Calculated properties

Q: What does MACE-MPA-0 (machine-learned potential) give for tetragonal TiCo2Al (P4/mmm, no. 123)?
A: The V/N is 12.5 A^3/atom.

Q: What does DFT-PBEsol give for tetragonal Cd2HgTe3 (I-4m2, no. 119)?
A: The V/N is 34.1 A^3/atom.

Task: estimate the RPBE result for cubic Pt (Fm-3m, no. 225).
Answer: density of states within about 0.2 eV of the Fermi energy 1.939 states/eV per atom and Fermi velocity averaged over the Fermi surface 3.911 10⁵ m/s

Task: estimate the PBE+D3(BJ) result for CdI2-type SnSe2 (under 2 GPa pressure).
Answer: lattice constant a 3.813 Å, lattice constant c 5.777 Å, mass density 6.314 g/cm³, mean NN distance 2.717 Å, shortest Se–X distance (X in the first shell) 2.717 Å and distance from Se to its farthest first-shell neighbor 2.717 Å
In the lab, SnSe2 (CdI2 type (C6), P-3m1) at ambient pressure shows a = 3.811 Å. In the lab, SnSe2 (trigonal, P-3m1) at ambient pressure shows a density of 6.01 g/cm³.

Q: What does DFT (LDA) give for rhombohedral BiNiO3 (R3c, no. 161) (remark: doubtful: it includes the strain energy of another functional's geometry)?
A: The formation energy per atom is -1.12 eV per atom.

Q: What does DFT-r2SCAN give for tetragonal MoPd2NiGe2 (P-4m2, no. 115) ((100) in-plane biaxial strain of -2.4%) (remark: doubtful: the cells may differ in a second way, such as a distortion that only some of them made, so their differences needn't come from the stated change)?
A: The mean NN distance is 2.452 Å, the shortest Mo–X distance (X in the first shell) is 2.510 Å and the distance from Mo to its farthest first-shell neighbor is 2.590 Å.

Task: estimate the DFT-r2SCAN result for monoclinic ordered Sn0.25Si0.75O2 (C2/m, no. 12) (C2/m atomic arrangement).
Answer: V/N 8.8 A^3/atom

Q: What does PBE+D3(BJ) give for greenockite (CdS)?
A: The m_e* is 0.12 m₀.
As measured, it has an electron mass of 0.21 m_e (hexagonal).

Task: estimate the DFT-PBE result for orthorhombic MgCd2SSe2 (Imm2, no. 44) ((001) in-plane biaxial strain of -2.4%) (remark: without LO-TO splitting).
Answer: highest-frequency Γ mode without LO–TO splitting 321 cm^-1

Task: estimate the PBE+D3(BJ) result for cotunnite-type CaH2 (remark: doubtful: the result may have an error that comes from the set-up or the analysis).
Answer: m_e* 0.77 m₀

Task: estimate the MACE-MPA-0 (machine-learned potential) result for monoclinic PtPdNi2Si4 (Pm, no. 6) ((001) in-plane biaxial strain of -2%).
Answer: V/N 13.4 A^3/atom

Task: estimate the DFT-PBEsol result for Cd2Nb2O7 (Fd-3m).
Answer: V/N 12.7 A^3/atom
Measurements on it find a volume of 12.67 Å³/atom (diffraction).